Simulation summary

[HSE] HfTe₂, 2D sheet: electron affinity (EA) = 4.63 eV
[PBE0@PBE] Ge5Si (I-4m2), (100) surface, 6.1 Å film, hydrogen-capped: electron affinity (EA) = 2.75 eV
[DFT-LDA] orthorhombic GeS (Pnma, no. 62), 2D sheet, 2 layers: electron affinity (EA) = 3.75 eV [lab value: GeS (Pnma): electron affinity 4.11 eV (photoemission ionisation energy minus band gap)]
[r²SCAN] AlGaCl₆, 2D sheet: electron affinity (EA) = 3.74 eV
[HSE06@PBE] LaBiO₂I₂ (P4mm, no. 99), 2D sheet, 1 layer (remark: doubtful): electron affinity (EA) = 4.51 eV
[HSE] BiSbSe₂Te (R3m, no. 160), 2D sheet, 1 layer (remark: doubtful): electron affinity (EA) = 4.81 eV
[GGA-PBE] Pb5S4Se (C2/m), (100) surface, 18.5 Å film: electron affinity (EA) = 3.88 eV
[r²SCAN] SnSSe (P3m1, no. 156), 2D sheet, 1 layer (remark: doubtful): electron affinity (EA) = 5.39 eV